Calculated properties

| Compound | Space group | Case | Functional | Remark | Result | experiment |
|---|---|---|---|---|---|---|
| TiSi2 | P3212 | Pd substituting for Si, 1 in 18 | r2SCAN | - | a-axis length 4.722 Å; c-axis lattice parameter 6.591 Å; ⟨d_NN⟩ (dopant site, 10-fold coordination) 2.694 Å; ΔV_atom/V_atom 1.101 % | - |
| CoGe2 | C2/m | (100) surface, 14.4 Å film | r2SCAN | - | electron work function 4.64 eV | - |
| Cd4SnS5 | I4/mmm | (001) surface, 13.6 Å film | HSE06 | doubtful | electron work function 3.83 eV | - |
| (110) BaSr₄Ca surface | P4/mmm, No. 123 | 13.3 Å film | rev-vdW-DF2 | doubtful: the cells may differ in a second way, such as a distortion that only some of them made, so their differences needn't come from the stated change | electron work function 2.63 eV | - |
| NiFe | P4/nmm, No. 129 | - | r2SCAN | - | magnetization M 1.68 μB/atom | Fe0.5Ni0.5 (alloy, Fm-3m): saturation moment per atom 1.65 μB (magnetisation) |
| (100) YRh₂Zn₂ surface | P4/mbm, No. 127 | 18.0 Å film | rev-vdW-DF2 | - | electron work function 4.57 eV | - |
| Cs₂SeS₂ | Cmc2₁, No. 36 | neutral vacant Cs site (Vac_Cs) (site 1 of 2), 40-atom cell | r2SCAN+rVV10 | - | net μ_spin per cell 1 Bohr magnetons; largest single-site spin moment (m_max) 0.101 Bohr magnetons | - |
| GaAl4P4As | Cm | (010) surface, 5.8 Å film | TASK | - | electron affinity 4.72 eV | - |
| MnFe5PdNi3 | P4mm | - | r2SCAN | - | ΔH_f -0.05 eV/atom | - |
| TaMoN | P4/nmm, No. 129 | substitutional Zr on the Mo site (Zr_Mo), 1 in 8 | HSE06 | - | electronic DOS in a window of about ±0.4 eV centered on the Fermi energy 0.231 states/eV per atom | - |
| Ga₂B₅P₆Sb | R3m, No. 160 | neutral antisite Sb on the Ga sublattice (Sb_Ga) (3-fold site), 42-atom cell, from the pure elements | PET-MAD-S 1.6+D3(BJ) (machine-learned potential) | - | E_form 2.82 eV | - |
| La₄Zn₄Si₃Ge | Imm2, No. 44 | - | PBEsol | - | B_0 83 GPa | - |
| β-indium monoselenide | P6₃/mmc, No. 194 | substitutional Te on the In site (Te_In), 1 in 16 | rev-vdW-DF2 | - | energy of substitution 2.18 eV | - |
| CuPN2 | I-42d | Re substituting for P, 1 in 10 | BEEF-vdW | - | calculated ε(lowest unoccupied) − ε(highest occupied) 0.306 eV | - |
| Pb2SeTe | P2/m | (110) surface, 11.5 Å film | LDA | - | ionization potential (IP) 4.92 eV | - |
| Nb₆WZn | I4/mmm, No. 139 | substitutional Cu on the Zn site (Cu_Zn), 1 in 4 | PBEsol | - | energy of substitution 0.26 eV | - |